Computed values

## ThVN3 (R3c)
r²SCAN results
optical permittivity ε_opt: 13.89
wavenumber of the lowest optical phonon at the Γ point: 92 cm⁻¹
frequency of the highest optical mode at the Γ point (LO–TO splitting included): 880 cm⁻¹

## Cu2ZrLi (Fm-3m)
r²SCAN results
ρ: 6.22 g/cm3
cohesive energy Ec: 3.78 eV atom⁻¹
electronic DOS g(EF): 0.93 per eV per atom

## Y2MgSi2 (P4/mbm)
r2SCAN, from the Fermi surface results
average plasma frequency: 2.70 eV

## AlBe2Li4Ge (P-6m2)
r²SCAN results
net magnetic moment μ: 0.00 μ_B/atom

## CaGeO3 (calcium metagermanate) (R-3c)
r²SCAN results
volume: 10.4 Å3/atom
expt.: CaGeO3 (Pnma): volume = 10.32 Å³/atom (diffraction)

## L21 GaNi2Sc
GGA-PBEsol results
electrical resistivity at 300 K: 18.9 μΩ cm

## Ti2ZrS6 (P-31m)
HSE results
theoretical direct gap Eg^dir: 1.59 eV

## glaserite tripotassium sodium disulfate
r²SCAN results
optical permittivity ε_opt: 2.27
min. optical phonon freq.: 51 cm⁻¹
frequency of the highest optical mode at the Γ point (LO–TO splitting included): 1245 cm⁻¹
Pekar factor 1/ε∞ − 1/ε_0: 0.304

## ZnCd2S3 (Cmc21)
HSE results
E_f: -0.84 eV atom⁻¹

## UHgO4 (R-3m)
r2SCAN+D4 results
ρ: 10.73 g/cm3
E_compound − E_competing phases: 30 meV/atom

## Na2CdSiS4 (I-4)
r²SCAN results
net magnetic moment μ: 0.00 μ_B/atom

## Rb2CuAuCl6 (I4/mmm)
HSE results
theoretical direct gap Eg^dir: 0.70 eV

## LuSnGe (Cmcm)
r²SCAN results
net magnetic moment μ: 0.00 μ_B/atom

## MoTaRbO6 (Cc)
r²SCAN results
optical permittivity ε_opt: 4.32
min. optical phonon freq.: 44 cm⁻¹
frequency of the highest optical mode at the Γ point (LO–TO splitting included): 961 cm⁻¹
largest principal refractive index: 2.11
max. principal BEC of Mo: 9.51 e

## AlLiSi2O6 (P43)
r²SCAN results
ρ: 2.36 g/cm3
E_compound − E_competing phases: 19 meV/atom
cohesive energy Ec: 6.17 eV atom⁻¹
expt.: AlLiSi2O6 (spodumene, C-centered clinopyroxene, C2/c): density = 3.176 g/cm³ (from unit cell)

## NbBiBa2O6 (R-3)
r²SCAN results
average electron effective mass: 0.63 m_e